First-principles data

orthorhombic PbCaO₂ [Pnma], at 8 GPa | HSE06 | theoretical band gap E_g 2.9 eV
orthorhombic Au₃NbSe₂Te₂ [Cmm2] | r2SCAN | theoretical band gap E_g 1.0 eV
triclinic BiSbP₂S₂ [P1] | r2SCAN+D3(BJ) | theoretical band gap E_g 0.9 eV
hexagonal YSH [P6₃/mmc] | r2SCAN | theoretical band gap E_g 2.5 eV
trigonal LiGaSbH [P3m1] | DD-RSH-CAM | theoretical band gap E_g 1.2 eV
rhombohedral WC₂ [R-3m], keeping the WB₂ lattice | optB88-vdW | theoretical band gap E_g 0.0 eV
rhombohedral Li₄BaSb₂ [R-3m], keeping the Li₄BaAs₂ lattice | HSE06 | theoretical band gap E_g 0.6 eV
monoclinic GaScIn₂N₄ [Cm], (100) in-plane biaxial strain of +2% | DD-r2SCANH | theoretical band gap E_g 2.1 eV
R-Nb₂O₅ | HSE06 | theoretical band gap E_g 3.9 eV [measured: Nb2O5 (phase not stated): band gap = 3.48 eV]
Ca6Al2C [C2/m] | PBEsol | theoretical band gap E_g 0.0 eV
tetragonal Ti₃FeAl₄ [P4/mmm] | PBEsol | theoretical band gap E_g 0.0 eV
trigonal La₃P₂S [P-3m1] | vdW-DF3-opt1 | theoretical band gap E_g 0.0 eV
tetragonal Pd₃FeZn₂ [P4/mmm], keeping the Pd₃FeCu₂ lattice | PBEsol | theoretical band gap E_g 0.0 eV
cubic Cu [Fm-3m], [001] axis strained uniaxially by -2% | HISS | theoretical band gap E_g 0.0 eV [measured: unstrained Cu (Fm-3m): band gap = 0 eV (a metal, no gap)]
BS [P-3m1] | Hartree-Fock | theoretical band gap E_g 9.7 eV [measured: BS (rhombohedral (r-BS), R-3m): optical gap = 3.1 eV (powder, absorption onset at 400 nm, p-type, UV-vis absorption)]
tetragonal Rb₂AuH₅ [I4mm], under biaxial strain of +3.6% in the (001) plane, other dimensions fixed | mBJ | theoretical band gap E_g 2.9 eV
SrTe [F-43m] | r2SCANh | theoretical band gap E_g 3.7 eV [measured: SrTe (Fm-3m): smallest direct gap = 3.6 eV (optical spectroscopy)]
orthorhombic SrMoO₄ [Cmcm] | LDA | theoretical band gap E_g 4.0 eV
2H-WSe₂, (0001) in-plane biaxial strain of +3% | r2SCANh | theoretical band gap E_g 1.2 eV [measured: unstrained WSe2 (2H, P63/mmc): band gap = 1.2 eV]
Zr2NS [P63/mmc] | HSE06 | theoretical band gap E_g 0.0 eV
tetragonal Cu₄SnSb [P4/mmm], keeping the Ag₄SnSb lattice | HISS+SOC | theoretical band gap E_g 0.0 eV
orthorhombic Ti₂TaMoSi₄ [Pmm2] | LDA | theoretical band gap E_g 0.0 eV
orthorhombic Li₂AgPSe₂S₂ [Fmm2] | HSE06 | theoretical band gap E_g 2.8 eV
NbMo5Pt2 [P-4m2] | HSE06 | theoretical band gap E_g 0.0 eV
orthorhombic ScZnGaSi [Pmmm], keeping the ScZnGaAl lattice | SCAN | theoretical band gap E_g 0.0 eV
rhombohedral CdGaSbSe [R3m], (0001) in-plane biaxial strain of -1% | r2SCAN0 | theoretical band gap E_g 1.7 eV
Si2SeO3 [C2] | DD-PBE0 | theoretical band gap E_g 6.5 eV
Li2O [P42/mnm], -3.6% biaxial strain in the (110) plane, other dimensions held | HSE06 | theoretical band gap E_g 5.1 eV [measured: unstrained Li2O (Fm-3m): band gap = 8.0 eV]
CuPtF6 [R-3] | rVV10 | theoretical band gap E_g 0.0 eV
orthorhombic Zr₃NiO [Cmcm], under biaxial strain of +2% in the (001) plane, other dimensions fixed | HISS | theoretical band gap E_g 0.0 eV
orthorhombic MoWAl₄ [Cmmm] | vdW-DF3-opt1 | theoretical band gap E_g 0.0 eV
tetragonal Hf₄W [I4/m] | r2SCAN+rVV10 | theoretical band gap E_g 0.0 eV